Calculated properties

In experiments on Al2Se3 (defect wurtzite, P63mc), the band gap is 3.1 eV (300 K). PBE0@PBE predicts that rhombohedral aluminium selenide (R3) has a theoretical maximum bandgap in the neighbourhood of the Fermi energy of 2.732 eV and a theoretical E_LUMO − E_HOMO of 2.732 eV.
In experiments on GaInO3 (β-Ga2O3 type, C2/m), the band gap is 3.3 eV (approximate). PBEsol predicts that rhombohedral GaInO3 (R3c) has a theoretical maximum bandgap in the neighbourhood of the Fermi energy of 1.396 eV and a theoretical E_LUMO − E_HOMO of 1.396 eV.
HSE06@PBE gives monoclinic sodium hydroxide (with +0.75% equibiaxial strain applied parallel to (010)) a theoretical maximum bandgap in the neighbourhood of the Fermi energy of 4.791 eV and a theoretical E_LUMO − E_HOMO of 4.791 eV.
PBEsol predicts that Ca substituting for Y in scheelite-type YAsO4 (I41/a) (1 in 4) has a theoretical maximum bandgap in the neighbourhood of the Fermi energy of 3.688 eV and a theoretical E_LUMO − E_HOMO of 0.000 eV.
HSE06 predicts that Hg on the In site (Hg(In)) in monoclinic Cs6InAs3 (P21/m) (1 out of 4) (remark: doubtful) has a theoretical maximum bandgap in the neighbourhood of the Fermi energy of 0.587 eV.
PBE gives Ga substituting for Si (site 4 of 5) in Ge3Si5 (R3m) (1 in 20) a theoretical maximum bandgap in the neighbourhood of the Fermi energy of 0.454 eV and a theoretical E_LUMO − E_HOMO of 0.000 eV.
As measured, undoped MnCr2O4 (Fd-3m) has a band gap of 2.5 eV (single crystal, 10 K, optical conductivity onset from reflectivity). LDA predicts that Sn substituting for Cr in MnCr2O4 (I41md) (1 in 8) (remark: doubtful: the moment doesn't fit the electron count, so bands are partly filled on this k-mesh) has a theoretical maximum bandgap in the neighbourhood of the Fermi energy of 0.665 eV and a theoretical E_LUMO − E_HOMO of 0.000 eV.
LDA gives a neutral S antisite on the Se site (S(Se)) in orthorhombic ordered WS1.5Se0.5 (Pmm2) (24 atoms per supercell) a theoretical maximum bandgap in the neighbourhood of the Fermi energy of 0.848 eV and a theoretical E_LUMO − E_HOMO of 0.848 eV.
HSE06@PBE gives a neutral As-on-Ga antisite in GaAl3As3Sb (R3m) (32-atom cell) a theoretical maximum bandgap in the neighbourhood of the Fermi energy of 0.673 eV and a theoretical E_LUMO − E_HOMO of 0.673 eV.
HSE06@PBE gives hexagonal La2Si3O9 (P63/m) a theoretical maximum bandgap in the neighbourhood of the Fermi energy of 6.812 eV and a theoretical E_LUMO − E_HOMO of 6.812 eV.
PBEsol gives a neutral vacancy on the Se sublattice (V(Se)) (next to 3 Ga) in a sheet of ordered In0.5Ga0.5Se (36-atom simulation cell, biaxially strained in-plane by +2%) a theoretical maximum bandgap in the neighbourhood of the Fermi energy of 0.536 eV and a theoretical E_LUMO − E_HOMO of 0.536 eV.
As measured, Ge0.3Si0.7 (alloy, amorphous) has an optical gap of 1.5 eV (film, hydrogenated (a-SiGe:H), Tauc plot). PBE gives monoclinic ordered Ge0.3Si0.7 (Cm) a theoretical maximum bandgap in the neighbourhood of the Fermi energy of 0.488 eV and a theoretical E_LUMO − E_HOMO of 0.488 eV.
As measured, undoped SiO2 (amorphous, fused silica) has a band gap of 9.0 eV (298 K). HSEsol predicts that a neutral vacancy on the O sublattice (V(O)) (site 1 of 2) in hexagonal silicon dioxide (P6322) (36 atoms per supercell) has a theoretical maximum bandgap in the neighbourhood of the Fermi energy of 6.773 eV and a theoretical E_LUMO − E_HOMO of 6.773 eV.
Experiment gives SiC (P63mc) a band gap of 3.2 eV (2H). HSE06 predicts that 2H-silicon carbide (P63mc) has a theoretical maximum bandgap in the neighbourhood of the Fermi energy of 3.185 eV and a theoretical E_LUMO − E_HOMO of 3.185 eV.
r2SCAN predicts that a neutral vacancy on the As sublattice (V(As)) in orthorhombic K2GeAs2 (Ibam) (30 atoms per supercell) has a theoretical maximum bandgap in the neighbourhood of the Fermi energy of 0.512 eV and a theoretical E_LUMO − E_HOMO of 0.512 eV.
PBE0 gives tetragonal ScSbO4 (I-4) a theoretical maximum bandgap in the neighbourhood of the Fermi energy of 6.248 eV and a theoretical E_LUMO − E_HOMO of 6.248 eV.